Compound  Space group  Case  Method  Remark  Result  measured
MoRhPt  I4mm  -  DFT (LDA)  doubtful  intraband plasma energy for polarisation parallel to the c axis 4.480 eV  -
ZnGeO3  Amm2  uniaxial strain ε = +2.4% along [010]  r2SCAN+D3(BJ)-ATM  -  computed min. direct gap 2.065 eV  -
SrBiAgSe3  Cmcm  -  DFT (r2SCAN)  -  volume per atom 26.6 Å3/atom  -
rutile GeO2  P4_2/mnm  uniaxial strain ε = -1% along [001]  PET-OMat-S (machine-learned potential)  -  volume per atom 9.7 Å3/atom  unstrained GeO2 (P42/mnm): volume 9.23 Å³/atom (diffraction)
CdHg2Zn3S6  Pmm2  on the lattice of CdHg2Zn3Se6  DFT (r2SCAN)  -  average distance from each atom to its closest neighbor 2.529 Å; avg. NN distance at the S site (4 neighbors) 2.564 Å  -
RuPd2NiGe2  P-4m2  -  vdW-DF-cx  -  density of electronic states g(E) within roughly 0.2 eV on either side of the Fermi level 0.825 states/eV per atom  -
BaGeF  R-3m  -  SevenNet-l3i5 (machine-learned potential)  -  heat of formation -2.21 eV per atom  -
Mg3BN3  P4/mmm  +2.4% strain along the [110] axis, no transverse cell relaxation  MS1  -  E_strain 3.109 meV/atom; σ_uniaxial (tensile > 0) 4.204 GPa  -
Ba10InGa  I4/mmm  -  DFT (r2SCAN)  -  heat of formation -0.14 eV per atom  -
Ta2WPtSe8  P3m1  -  rVV10  without LO-TO splitting  top zone-centre optical mode 271 cm⁻¹  -
LuGaB2O6  R-3  -  hybrid DFT (HSE06)  -  computed min. direct gap 7.042 eV  -
Mo4ZrN4  I4/m  -  HSEsol  -  density of electronic states g(E) within roughly 0.2 eV on either side of the Fermi level 0.334 states/eV per atom  -
Rb3LuCl6  R-3  -  DFT-PBEsol  doubtful: two programs disagree under PBEsol  m_h* (harmonic average over directions) 4.546 m₀  -
Ca2PI  R-3m  -  DFT-PBEsol  -  C33 57.17 GPa; C44 20.98 GPa; Voigt-Reuss-Hill Poisson ratio ν_VRH 0.239; v_L (polycrystal) 4.427 km/s; v_t (polycrystal) 2.592 km/s; Θ_D (elastic) 280.0 K  -
Sr3PbO4  Amm2  -  DFT (r2SCAN)  doubtful: it includes the strain energy of another functional's geometry  enthalpy of mixing ΔH_mix from the Pbcm end members PbO and SrO 8.724 meV/atom  -
HgSnAs2  I-42d  -  DFT (r2SCAN)  -  volume per atom 28.5 Å3/atom  -